Within DFT (r2SCAN), Pb2GeSn (Pmm2, no. 25) (at 3 GPa) is found to have a volume of 33.0 Å³/atom.
BSi2P (I-42d) (at 4 GPa) was studied in HLE17, where its calculated smallest direct gap equals 1.188 eV.
Within r2SCAN+SOC, Ta2NbSi2C5 (P3m1, no. 156) is found to have a volume of 12.6 Å³/atom.
Within HISS, SrMgZnGa2 (I-4m2, no. 119) ((110) in-plane biaxial strain of +1.5%) is found to have a lowest optical phonon at the zone centre (negative if imaginary) of 94.86 cm⁻¹.
Within DFT (PBEsol), La2Cr2O3Se2 (I4/mmm, no. 139) (remark: not the ground state) is found to have a volume of 16.4 Å³/atom.
LiRuCl6 (P-1, no. 2) was studied in M08-SO, where its calculated band gap equals 4.44 eV.
cubic zirconium(IV) carbide was studied in DFT (r2SCAN), where its calculated band gap equals 0.00 eV.
Within SevenNet-l3i5 (machine-learned potential), Rb2Pd3Se4 (Fmmm) is found to have a shear modulus (Hill average) of 3.58 GPa, a Young's modulus (Hill average) of 9.97 GPa, a Poisson's ratio (Hill average) of 0.392, a longitudinal speed of sound in a polycrystal of 1.983 km/s, a transverse speed of sound in a polycrystal of 0.836 km/s and an elastic Debye temperature of 91.55 K. As measured, Rb2Pd3Se4 (orthorhombic Fddd, layered kagome) has a Debye temperature of 143 K (calorimetric, thermal-relaxation calorimetry).